Compound	Symmetry	System	Functional	Remark	Result	measured
orthorhombic RbPbBr3	#62	-	SCAN	-	CBM effective mass 0.62 m_e	-
FeNiF6	R-3	-	MS-PBEl	-	ΔE_f -1.87 eV atom⁻¹	-
orthorhombic Ti2NbMoS8	#25	+1% strain applied along the [100] axis	r2SCAN+rVV10	-	density of states N(E) averaged over approximately E_F ± 0.4 eV 0.382 states/eV per atom; ΔE vs. the undeformed cell 0.866 meV/atom; uniaxial stress σ (positive in tension) 1.624 GPa	-
cubic SmIr3B	#221	+0.75% isotropic strain within the (001) plane	TM	-	net magnetic moment μ 1.00 Bohr magnetons per atom	-
Sr2Mg2ZnHg3Si4	Cm	-	PET-OMat-S (machine-learned potential)	-	lowest optical phonon frequency at Γ (imaginary shown as negative) 30.32 cm⁻¹	-
rhombohedral GaAsO3	#160	-	MACE-MPA-0 (machine-learned potential)	without LO-TO splitting	ω_max(Γ) 713 cm⁻¹	-
monoclinic C12H12S4	#14	pressure: 6 GPa	SevenNet-0+D3(BJ) (machine-learned potential)	-	volume per atom 8.0 Å³ per atom	C12H12S4 (P21/c) at ambient pressure: volume 10.66 Å³/atom (296 K, diffraction)
orthorhombic GeSiO4	#65	-	SCAN	-	ΔE_f -2.38 eV atom⁻¹	-
orthorhombic Ag2O3	#43	-1% isotropic strain within the (100) plane	PBEsol	-	directional harmonic mean hole mass ⟨1/m_h*⟩⁻¹ 2.718 m_e; ΔE vs. the undeformed cell 1.471 meV/atom; average in-plane stress (tensile positive) -1.702 GPa	-
monoclinic BiSeCl	#11	-	rev-vdW-DF2	-	computed E_g (direct) 1.515 eV	-
tetragonal Ba2CuO2Cl2	#139	-	PBEsol	-	density of states N(E) averaged over approximately E_F ± 0.2 eV 0.130 states/eV per atom	-
Hf2TaZrS8	P3m1	-	r2SCAN+rVV10	-	a-axis lattice constant 3.576 Å; lattice parameter c 23.53 Å; D_calc 5.644 g/cm^3; mean distance to the closest neighbouring atom 2.529 Å	-
MgZrNi2	P4/mmm	P4/mmm order with 67% unlike pairs	RPA@r2SCAN	-	ΔE relative to the Fm-3m configuration 77.22 meV/atom	-
AuGeSb	F-43m	-	LDA	-	density of states N(E) averaged over approximately E_F ± 0.2 eV 0.285 states/eV per atom; average v_F 7.778 10⁵ m/s	-
Na2PdNiH6	P-3m1	-	OFR2	-	volume per atom 10.3 Å³ per atom	-
orthorhombic HfTiO4	#65	lattice parameters set to HfGeO4 values	HSE06	-	computed E_g (direct) 4.058 eV; shear modulus (VRH average) 114.8 GPa; Hill-averaged Young's modulus 304.1 GPa; ν (Hill average) 0.325; v_L (polycrystal) 7.730 km/s; speed of sound (shear waves, polycrystal) 3.936 km/s	-